Calculated properties

DFT-PBEsol gives a neutral Cd monovacancy (site 3 of 5) in Cd5Hg2ZnS8 (space group Cm) (48-atom cell) (remark: doubtful: the moment doesn't fit the electron count, so bands are partly filled on this k-mesh) a calculated widest gap near the Fermi level of 0.763 eV and a calculated gap between filled and empty levels of 0.000 eV.

r2SCAN+rVV10 gives a S-on-O substitution (5-fold site) in orthorhombic calcium titanium trioxide (1 in 24) (remark: doubtful: the cell isn't fully relaxed) a calculated widest gap near the Fermi level of 2.346 eV and a calculated gap between filled and empty levels of 2.346 eV. When undoped CaTiO3 (Pnma) is measured, the band gap is 3.2 eV (powder, 295 K, UV-vis absorption).

DFT-r2SCAN predicts that an In-on-Hg substitution (site 1 of 3) in Cd3Hg3S5Se (space group P1) (1 in 9) has a calculated widest gap near the Fermi level of 0.517 eV and a calculated gap between filled and empty levels of 0.000 eV.

HSE03 predicts that CdPdPt2O6 (space group Cmmm) has a calculated widest gap near the Fermi level of 1.784 eV and a calculated gap between filled and empty levels of 1.784 eV.

RS-DDH gives P substituting for O (site 2 of 4) in SrAl2O4 (space group P63) (1 in 24) (remark: doubtful) a calculated widest gap near the Fermi level of 3.938 eV. Experiment gives undoped SrAl2O4 (P21) a band gap of 6.5 eV.

MS2 predicts that a neutral Ge-on-Ag antisite defect in CaAg2GeF8 (space group Cmmm) (24-atom cell) has a calculated widest gap near the Fermi level of 1.269 eV and a calculated gap between filled and empty levels of 0.078 eV.

DFT-HSE06 gives a Bi-on-Te substitution (3-fold site) in Sn2Ge2Se3Te (space group Pm) (1 in 4) a calculated widest gap near the Fermi level of 0.719 eV and a calculated gap between filled and empty levels of 0.000 eV.

DFT (LDA) predicts that Ca substituting for Ba (6-fold site) in palmierite-type Ba3Nb2O8 (space group R-3m) (1 in 12) has a calculated widest gap near the Fermi level of 4.215 eV and a calculated gap between filled and empty levels of 4.215 eV.

DFT-PBEsol gives a Cd-on-Ag substitution in BaAgTeF (space group P4/nmm) (12.5% Cd) (remark: doubtful: the cells may be in different spin or electronic states, so their differences needn't come from the stated change) a calculated widest gap near the Fermi level of 1.278 eV.

WC predicts that a neutral O monovacancy (site 1 of 4) in NaAuS2O8 (space group P2_1/c) (48-atom cell) (remark: doubtful) has a calculated widest gap near the Fermi level of 2.978 eV.

r2SCAN+rVV10 predicts that Sn2Ge6Se7Te (space group Pm) has a calculated widest gap near the Fermi level of 0.909 eV and a calculated gap between filled and empty levels of 0.909 eV.

DFT-r2SCAN predicts that ScGa3Al2N6 (space group R3) has a calculated widest gap near the Fermi level of 3.165 eV and a calculated gap between filled and empty levels of 3.165 eV.

DFT-HSE06 predicts that a Sn-on-Al substitution (site 1 of 2) in ordered Ga0.4Al0.6N (space group I-4m2) (1 in 15) has a calculated widest gap near the Fermi level of 3.657 eV and a calculated gap between filled and empty levels of 0.000 eV. Experiment gives Ga0.4Al0.6N (alloy, P63mc) a band gap of 5.0 eV (film, 10 K, band-edge photoluminescence peak).

DFT-HSE06 predicts that a neutral Si monovacancy (site 2 of 2) in Mg3Y2Si3N8 (space group Pm) (32-atom cell) has a calculated widest gap near the Fermi level of 0.794 eV, a calculated gap between filled and empty levels of 0.000 eV, a net spin moment of the cell of 4 μB and a largest spin moment on one atom of 0.657 μB.

DFT-HSE06 predicts that Mn substituting for Ge in thortveitite-type Sc2Ge2O7 (space group C2/m) (1 in 6) has a calculated widest gap near the Fermi level of 3.003 eV, a calculated gap between filled and empty levels of 3.003 eV, a net spin moment of the cell of 3 μB and a largest spin moment on one atom of 2.524 μB.

DFT-HSE06 predicts that a neutral Sn-on-Si antisite defect (site 5 of 7) in Si7Ge4Sn3 (space group Cm) (42-atom cell) has a calculated widest gap near the Fermi level of 0.732 eV and a calculated gap between filled and empty levels of 0.732 eV.

DD-RSH-CAM predicts that a neutral Al self-interstitial in CdAl2S3Se (space group P1) (35-atom cell) has a calculated widest gap near the Fermi level of 1.244 eV, a calculated gap between filled and empty levels of 1.235 eV, a net spin moment of the cell of 1 μB and a largest spin moment on one atom of 0.232 μB.

GFN1-xTB (tight binding) predicts that a neutral S-on-Mo antisite defect (next to 2 S and 4 Se) in WMo3S3Se5 (space group Cm) (24-atom cell) (remark: doubtful: it relaxed to a cell whose proportions differ from the given one's by over 8%) has a calculated widest gap near the Fermi level of 0.221 eV and a calculated gap between filled and empty levels of 0.091 eV.

r2SCANh predicts that TaVO5 (space group P4/n) has a calculated widest gap near the Fermi level of 3.072 eV and a calculated gap between filled and empty levels of 3.072 eV.

GW (G0W0@r2SCAN) gives a neutral Sb-on-P antisite defect (site 2 of 2) in Ga7P2As2Sb3 (space group Cm) (28-atom cell) a calculated widest gap near the Fermi level of 0.838 eV and a calculated gap between filled and empty levels of 0.838 eV.

DD-r2SCANH predicts that a Ni-on-Ag substitution in chalcopyrite silver gallium disulfide (space group I-42d) (1 in 8) has a calculated widest gap near the Fermi level of 2.029 eV, a calculated gap between filled and empty levels of 2.029 eV, a net spin moment of the cell of 1 μB and a largest spin moment on one atom of 0.958 μB. When undoped AgGaS2 (chalcopyrite, I-42d) is measured, the band gap is 2.73 eV (300 K).

DFT-HSE06 predicts that FeSi-type RuGe has a calculated widest gap near the Fermi level of 0.629 eV and a calculated gap between filled and empty levels of 0.629 eV. In experiments on RuGe (P213), the band gap is 0.15 eV (B20 cubic, ceramic, electrical resistivity).

DFT-HSE06 predicts that a Se-on-Cl substitution in ordered InCl0.25I0.75 (space group Cmmm) (1 in 4) has a calculated widest gap near the Fermi level of 1.289 eV and a calculated gap between filled and empty levels of 0.000 eV.

HSE06+D3(BJ) gives a neutral Bi monovacancy (site 1 of 2) in BiTe2 (space group C2/m) (36-atom cell) a calculated widest gap near the Fermi level of 0.723 eV and a calculated gap between filled and empty levels of 0.000 eV.